Calculated properties

[PBEsol] Ta5MoC6 (C2/m), +5.4% shear strain between [010] and [001]: mean NN distance = 2.175 Å, minimum distance from Mo to its nearest neighbors = 2.171 Å, distance from molybdenum to the furthest atom in its first coordination sphere = 2.249 Å
[PBE] Y6PtNi12Al4 (Im-3m): cell volume per atom = 16.0 Å3/atom
[optB88-vdW] PbZnSSe (P-6m2): cell volume per atom = 30.6 Å3/atom
[rev-vdW-DF2] TaMoSe2Te2 (P-6m2), +1.2% uniaxial strain along [1-100]: a = 3.514 Å, cell parameter along the c axis = 13.40 Å, ρ = 8.056 g/cm3, mean NN distance = 2.669 Å, minimum distance from Mo to its nearest neighbors = 2.724 Å, distance from molybdenum to the furthest atom in its first coordination sphere = 2.732 Å
[GFN1-xTB (tight binding)] ordered In0.75Ga0.25N (C2/m), -0.8% biaxial strain in the (001) plane: strain energy Es = 1.619 meV per atom, direction-averaged in-plane stress σip (positive for tension) = -1.932 GPa
[revTPSS] CdZnSn4O10 (Amm2) (remark: doubtful): directionally averaged hole effective mass (harmonic mean) = 1.218 mₑ
[PBEsol] HfWO5 (Pmm2), +1% biaxial strain in the (001) plane: calculated minimum direct band gap = 0.257 eV
[r2SCAN] YHg (R-3m): incompressibility = 60 GPa
[r2SCAN] Pb2F2ClBr (P4mm) (remark: doubtful): directionally averaged hole effective mass (harmonic mean) = 1.384 mₑ
[LDA] AsNbO4 (Pmn21), +1.2% uniaxial strain along [001]: calculated minimum direct band gap = 2.485 eV
[Stillinger-Weber (force field)] CdHgSSe (P3m1), -1% biaxial strain in the (0001) plane: lowest zone-center optical phonon frequency (negative if imaginary) = 64.90 cm⁻¹
[PBE] ScNi6AsP3 (P-6m2): cell volume per atom = 12.6 Å3/atom
[PBE] body-centered cubic niobium metal: density of electronic states g(E) within roughly 0.2 eV on either side of the Fermi level = 1.469 states/eV per atom, average electron speed at the Fermi level = 5.766 10⁵ m/s
[SevenNet-l3i5 (machine-learned potential)] HfMoS4, sheet: formation energy = -1.08 eV/atom
[PBE+D3] InGaAsSb (Pmm2): cell volume per atom = 29.4 Å3/atom
[r2SCAN] SiSn (F-43m): formation energy = 0.15 eV/atom
[PBEsol] anatase (titania), -3% biaxial strain in the (110) plane (remark: without LO-TO splitting): highest-frequency Γ mode without LO–TO splitting = 643 cm⁻¹ [measured: unstrained TiO2 (anatase, I41/amd): highest zone-centre phonon 639 cm⁻¹ (powder, Raman)]
[PET-OMAD-S (machine-learned potential)] ordered Ta0.75Nb0.25C (C2/m), +3% biaxial strain in the (001) plane: strain energy Es = 31.87 meV per atom, direction-averaged in-plane stress σip (positive for tension) = 15.31 GPa
[r2SCAN] MgCoO2 (P4/mmm): net magnetic moment μ = 0.38 μB per atom
[GW (G0W0@PBE)] ordered Sn0.5Si0.5O2 (C2): calculated minimum direct band gap = 4.851 eV
[r2SCAN] ScZnInO4 (R3m), +2.25% biaxial strain in the (11-20) plane, other dimensions held: directionally averaged hole effective mass (harmonic mean) = 1.953 mₑ, direction-averaged in-plane stress σip (positive for tension) = 7.041 GPa
[r2SCAN] PtPdTe4 (P21/c), +1.2% uniaxial strain along [001]: a = 6.642 Å, b-axis length = 6.640 Å, cell parameter along the c axis = 6.722 Å, ρ = 9.095 g/cm3, mean NN distance = 2.733 Å, minimum distance from Te to its nearest neighbors = 2.725 Å
[PBE0] TiPtSn (F-43m), on the lattice of TiPtGe: calculated electronic band gap = 2.22 eV
[rSCAN] TaCr4CN4 (P3m1): density of electronic states g(E) within roughly 0.2 eV on either side of the Fermi level = 0.574 states/eV per atom
[SevenNet-0 (machine-learned potential)] ZrTaCl6 (Fm-3m): cell volume per atom = 30.3 Å3/atom
[mBJ] In2GaAl2N5 (R3m), +2.4% biaxial strain in the (0001) plane: calculated minimum direct band gap = 1.726 eV
[PBE] LiCo6N4 (P-6m2): cell volume per atom = 8.5 Å3/atom
[PET-MAD-S 1.6+D3(BJ) (machine-learned potential)] BeZnSeTe (Pmm2), +2.4% biaxial strain in the (100) plane: cell volume per atom = 23.9 Å3/atom
[revPBE] PbSrZrSnO6 (P4/mmm) (remark: doubtful: it includes the strain energy of another functional's geometry): formation energy = -2.14 eV/atom
[SevenNet-0 (machine-learned potential)] ordered Mg0.4Cd0.6O (I-4m2): cell volume per atom = 15.0 Å3/atom
[PBEsol] CoNiCuAl3 (Pm), -2.25% biaxial strain in the (010) plane: distance from aluminum to the furthest atom in its first coordination sphere = 2.985 Å, perpendicular strain ε⊥ along the (010) normal = 3.122 %
[PBE] GaSiTaO6 (P4_2nm), at 7.5 GPa: cell volume per atom = 9.8 Å3/atom